Computed values

Task: estimate the HSE result for AgScSe2 in P2_12_12_1, no. 19.
Answer: atomic volume 22.4 Å^3/atom

Task: estimate the r²SCAN result for AgMg2F5 in Cmcm, no. 63.
Answer: atomic volume 12.4 Å^3/atom

Task: estimate the optB86b-vdW result for CaIn2F8 in C2/m, no. 12.
Answer: atomic volume 14.6 Å^3/atom

Q: What does r²SCAN give for ScIr3B2 in P6/mmm, no. 191?
A: The atomic volume is 12.8 Å^3/atom.

Task: estimate the r²SCAN+rVV10 result for β-GaO(OH).
Answer: atomic volume 7.8 Å^3/atom
As measured, GaO(OH) (Pnma) has a volume of 8.19 Å³/atom (diffraction).

Q: What does r²SCAN+rVV10 give for Ca2HgSe3 in Cc?
A: The atomic volume is 32.8 Å^3/atom.

Task: estimate the r²SCAN result for T′-Sm2CuO4.
Answer: atomic volume 13.1 Å^3/atom

Task: estimate the r²SCAN+rVV10 result for γ-SeO2.
Answer: atomic volume 13.9 Å^3/atom
In experiments on SeO2 (P42/mbc), the volume is 14.58 Å³/atom (139 K, diffraction).